Ni(NO3)2·6H2O (P-1): theory against experiment

### Density
| source | value | notes |
|---|---|---|
| r2SCAN+U+rVV10 | 2.19 g/cm³ | calculated |
| measured | 2.02 g/cm³ | 288 to 293 K, flotation |
| measured | 2.05 g/cm³ | triclinic, 298 K |
| measured | 2.065 g/cm³ | - |

### Volume
| source | value | notes |
|---|---|---|
| r2SCAN+U+rVV10 | 8.17 Å³/atom | calculated |
| measured | 8.88 Å³/atom | diffraction |

### Formation energy
| source | value | notes |
|---|---|---|
| r2SCAN+U+rVV10 | -0.944 eV/atom | calculated |
| measured | -2223.4 kJ/mol for Ni(NO3)2(H2O)6, or -0.85348 eV/atom | formation enthalpy, 298 K |
| measured | -528.6 kcal/mol for Ni(NO3)2(H2O)6, or -0.849 eV/atom | formation enthalpy, 298 K |
| measured | -2223 kJ/mol for Ni(NO3)2(H2O)6, or -0.8533 eV/atom | formation enthalpy, 298 K |